| Compound | Symmetry | Method | Result | lab value |
|---|---|---|---|---|
| K3AgO2 | P42/mcm | HSE06 | calculated band gap 2.95 eV | - |
| cubic CsPtHg3 | Pm-3m, No. 221 | r²SCAN+rVV10 | volume 30.2 Å³ per atom | - |
| orthorhombic PbCdIn2Te4 | I222, No. 23 | r²SCAN+rVV10 | volume 30.7 Å³ per atom | - |
| triclinic Sb3O7(OH) | P1, No. 1 | LDA | formation energy -1.51 eV per atom | - |
| spinel mercury chromite | - | GGA-PBEsol | largest atomic moment 2.35 μB; magnetisation 0.00 T; lead of parallel spins over the best other order -11 meV per magnetic atom | ordered moment = 1.74 μB (for Cr, assuming a single magnetic phase, at a low temperature, by neutron diffraction, on a polycrystal) |
| tetragonal Mg5N2TeCl2 | I4/mmm, No. 139 | r²SCAN+rVV10 | shear modulus 29.8 GPa; Young's modulus 72.2 GPa | - |
| SrCaSeS | P4mm | HSE06 | calculated least direct gap 3.05 eV | - |
| Mn2PN3 | Cmc21 | r²SCAN | density 4.61 g/cm³; energy above competing phases -149 meV/atom; cohesive energy 4.71 eV/atom | - |